Computed values

formula  space group  case  method  remark  volume [Å³/atom]  experiment
Br1 In1 O3 Sn1  Pmmm, no. 47  (001)-plane biaxial strain: +2.4%  PBEsol  -  16  -
SnGeSi2O8  P2/m  -  PBE  -  10  -
Al1 Ga3 P5 Sb1  R3m, no. 160  -  PBEsol  -  22  -
hcp Re  P63/mmc, no. 194  -  PBEsol  -  15  volume = 14.71 Å³/atom (diffraction)
B2 Pb1 Sc2 Se7  R32, no. 155  -  MACE-MPA-0 (machine-learned potential)  -  35  -
ordered Sn0.5Ge0.5  P63mc, no. 186  -  GFN1-xTB (tight binding)  -  28  -
B1 C7 K1  Amm2, no. 38  -  PBEsol  -  13  -
ScInY2O6  R3  -1% biaxial strain in the (10-10) plane  PET-OMat-S (machine-learned potential)  -  13  -
LiMg14Ti  Amm2  -  PBEsol  -  22  -
Mn1 N2 Na4 S1  P4/mmm, no. 123  at p = 6 GPa  SevenNet-l3i5 (machine-learned potential)  -  14  -
ordered ZnS0.5Se0.5  P-4m2, no. 115  (001)-plane biaxial strain: +2%  PET-OMat-S (machine-learned potential)  -  22  -
Fe1 Ir1 Ni1 Pd1  Pmmm, no. 47  -  MACE-MPA-0 (machine-learned potential)  -  13  -
Al1 As1 In1 P1  Pmm2, no. 25  -  GFN1-xTB (tight binding)  -  24  -
ordered Sn0.5Ge0.5N  I-42d, no. 122  at p = 4 GPa  PBEsol  -  14  -
Ca2Nb2O7  Fd-3m  +1% biaxial strain in the (110) plane  PBEsol  -  13  unstrained Ca2Nb2O7 (Fd-3m): volume = 12.56 Å³/atom (diffraction)
L12-ordered AgAu3  -  (001)-plane biaxial strain: +1.5%  EAM (force field)  -  17  -
PbZnSeTe  R3m  -  r2SCAN  -  34  -
ordered Hf0.5Zr0.5N  P-6m2, no. 187  -  PBE  -  12  -
Hf1 S4 Sn1  I212121, no. 24  -  PBE  -  25  -
Te1 Tl1  I4/mcm, no. 140  (100)-plane biaxial strain: -2%  PBE  -  34  unstrained Te1 Tl1 (I4/mcm): volume = 32.37 Å³/atom (diffraction)
hcp Ru  P63/mmc, no. 194  (10-10)-plane biaxial strain: -1.5%  PBE  -  13  unstrained Ru (P63/mmc): volume = 13.55 Å³/atom (diffraction)
Li1 Na1 Nb2 Se6  R3, no. 146  -  MACE-MPA-0+D3(BJ) (machine-learned potential)  -  23  -
Ni1 Si1  Pmmn, no. 59  (010)-plane biaxial strain: +2.4%  SevenNet-0 (machine-learned potential)  doubtful: it relaxed to a cell whose proportions differ from the given one's by over 8%  12  unstrained Ni1 Si1 (Pnma): volume = 12.10 Å³/atom (diffraction)
C4 Nb3 V3  P4mm, no. 99  at p = 2.5 GPa  PET-OMat-S (machine-learned potential)  -  12  -